| Formula | Space group | Functional | Longitudinal sound velocity [km/s] | Transverse elastic wave velocity [km/s] | ΘD [K] | measured |
|---|---|---|---|---|---|---|
| Heusler LiPd2Ge | Fm-3m, no. 225 | optB86b-vdW | 4.43 | 1.87 | 245 | Debye temperature 244 K (from the heat capacity's T³ term, on a polycrystal) |